Calculated properties

We ran r²SCAN+D3(BJ) on SbAs3O4F4 (P1, triclinic) and found that its average ε_∞ is 2.973 and its long-wavelength refractive index n_∞ averaged over polarisation directions is 1.724.

When BiCaO2I (I4mm, tetragonal) is calculated with r2SCAN meta-GGA, the formation enthalpy is -2.05 eV atom⁻¹.

When PtS (P42/mmc) (-0.5% uniaxial strain along [100]) is calculated with WC, the lowest zone-center optical phonon frequency (negative if imaginary) is 105.3 cm⁻¹.

We ran HSE06 hybrid DFT on Zn6Ta3VO16 (Cm) and found that its volume is 12.0 Å³ per atom.

When Rh3Ir (Pm-3m) (+3% uniaxial strain along [001]) is calculated with HSE06 hybrid DFT (remark: without LO-TO splitting), the maximum zone-center phonon frequency (no LO-TO splitting) is 236 cm⁻¹.

We ran r²SCAN+D3(BJ) on CsRb2KH4 (Cmmm) and found that its volume is 26.4 Å³ per atom.

We ran r2SCAN meta-GGA on BaHfV2O8 (P-3m1) (+1% biaxial strain in the (10-10) plane) and found that its volume is 16.8 Å³ per atom.

When In4CdP4S (R3m, rhombohedral) is calculated with r2SCAN meta-GGA, the calculated lowest direct band-gap energy E_dir is 0.910 eV.

When ordered Ba0.5Sr1.5CoPdN (Fmmm, orthorhombic) (-0.5% biaxial strain in the (010) plane) is calculated with r2SCAN meta-GGA, the lowest zone-center optical phonon frequency (negative if imaginary) is -32.12 cm⁻¹.

We ran r2SCAN meta-GGA on CuYBC (P4/nmm, tetragonal) and found that its formation enthalpy is -0.48 eV atom⁻¹.

When VRb2Cl3F (Immm, orthorhombic) (+0.8% uniaxial strain along [001]) is calculated with HSE06 hybrid DFT (remark: not the ground state), the longest center-to-vertex distance in the F coordination polyhedron is 2.111 Å and the mean ε_trans is -0.089 %.

We ran MACE-MPA-0 (machine-learned potential) on La2InGe3Al4 (Amm2, orthorhombic) (remark: without LO-TO splitting) and found that its maximum zone-center phonon frequency (no LO-TO splitting) is 309 cm⁻¹.

We ran DFT (PBEsol) on SrAg2Te2 (I4/mmm) and found that its lowest zone-center optical phonon frequency (negative if imaginary) is 60.48 cm⁻¹.

We ran DFT (PBEsol) on BaBiO3 (R3) (remark: without LO-TO splitting) and found that its maximum zone-center phonon frequency (no LO-TO splitting) is 536 cm⁻¹. When BaBiO3 (breathing-distorted perovskite, C2/m) is measured, the highest zone-centre phonon is 565 cm⁻¹ (Raman scattering).

When Al4NAs3 (Amm2, orthorhombic) (+2% biaxial strain in the (010) plane) is calculated with GFN1-xTB (tight binding) (remark: doubtful: it relaxed to a cell whose proportions differ from the given one's by over 8%), the volume is 18.8 Å³ per atom.

We ran SOGGA11 on InZnAg2 (I-4m2, tetragonal) and found that its electronic DOS in a window of about ±0.2 eV centered on the Fermi energy is 0.338 states/eV per atom and its average v_F is 9.241 10⁵ m/s.